Crystal  Space group  System  Functional  Remark  Result  experiment
Y4NiCu3  P4/mmm  -  PET-OMat-S (machine-learned potential)  without LO-TO splitting  highest-frequency Γ mode without LO–TO splitting 165 cm-1  -
TaCrC  P3m1, trigonal  (11$\bar{2}$0) plane strained biaxially by +1.5%, remaining dimensions unchanged  r2SCAN meta-GGA  -  minimum optical phonon frequency ω$_{min}$ at the Γ point (imaginary modes negative) 178.8 cm-1  -
TiPtSSe$_3$  Pm, monoclinic  -  r2SCAN+D3(BJ)  -  theoretical E$_g$ 0.25 eV  -
CaBi$_2$ZrO$_6$  R3, rhombohedral  at p = 3 GPa  r2SCAN meta-GGA  -  unit-cell parameter a 5.887 angstrom; cell parameter along the c axis 14.54 angstrom; ρ$_{calc}$ 7.364 g cm⁻³; mean NN distance 2.157 angstrom; minimum first-shell coordination distance d$_{min}$ of Zr 2.043 angstrom; longest Zr bond length in the first coordination shell 2.186 angstrom  -
In$_2$Al$_2$NP$_3$  P3m1, trigonal  -  HSE06 hybrid DFT  -  volume 20.4 Å³ per atom  -
Cs$_5$F$_4$Cl  C2/m, monoclinic  +2.25% shear, axes [100] and [010]  r2SCAN meta-GGA  -  minimum optical phonon frequency ω$_{min}$ at the Γ point (imaginary modes negative) 33.60 cm-1; relative permittivity ε$_r$ (electronic contribution, averaged over directions) 2.309; n$_∞$ (orientational average) 1.520  -
Ti$_2$Se  P6$_3$/mmc, hexagonal  -2.4% biaxial strain parallel to (0001)  r2SCAN meta-GGA  -  density of states within about 0.2 eV of the Fermi energy 0.548 states/eV per atom; strain energy E$_s$ 13.42 meV atom⁻¹; mean biaxial stress (tension positive) -5.363 GPa  -
SrLa$_2$PbO$_6$  R$\bar{3}$, rhombohedral  -  r2SCAN meta-GGA  -  ΔE$_f$ -2.74 eV/atom  -
solid hydrogen peroxide (HO)  -  +1.6% biaxial strain parallel to (110)  r2SCAN+D3(BJ)  -  strain energy E$_s$ 0.551 meV atom⁻¹; mean biaxial stress (tension positive) 0.709 GPa  -
2H β-gallium monoselenide  -  -0.75% uniaxial deformation along [1$\bar{1}$00]  HSE06+D3  -  volume 25.0 Å³ per atom  unstrained GaSe (P63/mmc): volume = 24.13 Å³/atom (diffraction)
Mg3Cd3Se2Te4  P3m1  +0.5% biaxial strain in the (0001) plane  r2SCAN meta-GGA  without LO-TO splitting  highest-frequency Γ mode without LO–TO splitting 301 cm-1  -
Ru$_4$NiAl$_5$  P4/mmm, tetragonal  -  r2SCAN meta-GGA  -  ΔE$_f$ -0.73 eV/atom  -
KMg$_4$SbBi$_2$  P4/mmm, tetragonal  +0.8% uniaxial deformation along [001]  DFT (PBEsol)  -  strain energy E$_s$ 0.209 meV atom⁻¹; stress along the uniaxial loading direction (positive for tension) 0.270 GPa  -
BaFeSO  P2$_1$/m, monoclinic  -  PET-OMat-S (machine-learned potential)  -  volume 21.0 Å³ per atom  -
MoP (molybdenum monophosphide)  P$\bar{6}$m2, hexagonal  +1% biaxial strain parallel to (0001)  r2SCAN meta-GGA  -  out-of-plane strain normal to (0001) -0.575 %  -
NbVN  P4/nmm, tetragonal  -  DFT (PBEsol)  -  ΔE$_f$ -0.99 eV/atom  -
MoW3O12  Pm  +1.6% biaxial strain in the (001) plane  PET-MAD-S 1.6 (machine-learned potential)  -  volume 14.2 Å³ per atom  -
In$_3$Ga$_5$P$_2$As$_6$  R3m, rhombohedral  +1.6% biaxial strain parallel to (0001)  GW (G₀W₀@r2SCAN)  -  theoretical E$_g$ (direct) 0.709 eV  -
KICl2  P63/mmc  -  DFT (PBEsol)  -  directionally averaged hole effective mass (harmonic mean) 1.863 m_0; second-order elastic constant C$_{11}$ 11.04 GPa; second-order elastic constant C$_{12}$ 6.96 GPa; second-order elastic constant C$_{13}$ 9.96 GPa; second-order elastic constant C$_{33}$ 23.99 GPa  -
ZrIrRhIn  I$\bar{4}$m2, tetragonal  -  r2SCAN-L  -  volume 17.3 Å³ per atom  -
TlTaF6  R-3m  -  DFT (PBEsol)  doubtful: two programs disagree under PBEsol  minimum optical phonon frequency ω$_{min}$ at the Γ point (imaginary modes negative) -27.40 cm-1  -
Cs$_2$NaAt$_3$  P$\bar{3}$m1, trigonal  -  PBEsol0  -  theoretical E$_g$ 4.22 eV  -
MgInAlTe$_4$  I$\bar{4}$, tetragonal  -2% uniaxial deformation along [100]  PBEsol+D3  -  volume 31.6 Å³ per atom  -
TaPSe  Immm  -  optB86b-vdW  -  volume 17.5 Å³ per atom  -
MgPd5  Cmmm  -  HISS  -  elastic Debye temperature θ$_D$ 278.7 K  -
InS (indium(II) sulfide)  R$\bar{3}$m, rhombohedral  +1.5% shear, axes [11$\bar{2}$0] and [0001]  rVV10  -  minimum optical phonon frequency ω$_{min}$ at the Γ point (imaginary modes negative) 44.71 cm-1  -
Al$_4$TiO$_8$  C2/m, monoclinic  -  r2SCAN meta-GGA  doubtful  average electron effective mass 2.03 m_0  -
Nb$_6$IrPt  Pm$\bar{3}$, cubic  -  r2SCAN meta-GGA  -  ρ$_{calc}$ 11.44 g cm⁻³; mean NN distance 2.642 angstrom; unit-cell parameter a 5.157 angstrom; average distance from Pt to its 12 nearest neighbors 2.886 angstrom; average distance from Ir to its 12 nearest neighbors 2.879 angstrom  -
CaRhP  P$\bar{6}$m2, hexagonal  -  r2SCAN meta-GGA  -  Fermi velocity averaged over the Fermi surface 4.986 10⁵ m/s; isotropically averaged Drude plasma energy 5.932 eV; ħω_p,ab 7.068 eV; Drude plasma frequency for light polarized along c 2.374 eV; mean ρ$_0$ × λ over crystal directions 9.803 10⁻¹⁶ Ω m²; ab-plane ρ × λ 7.237 10⁻¹⁶ Ω m²  -
BaIrSiO$_6$  P312, trigonal  -  r2SCAN+rVV10  -  volume 13.7 Å³ per atom  -
RbYS$_2$  P6$_3$/mmc, hexagonal  -  r2SCAN-L  -  volume 26.9 Å³ per atom  RbYS2 (R-3m): volume = 26.95 Å³/atom (302 K, diffraction)
InGaZnO$_4$ (indium gallium zinc oxide)  R3m, rhombohedral  (0001) plane strained biaxially by +2%, remaining dimensions unchanged  optPBE-vdW  -  strain energy E$_s$ 9.626 meV atom⁻¹; mean biaxial stress (tension positive) 6.327 GPa  -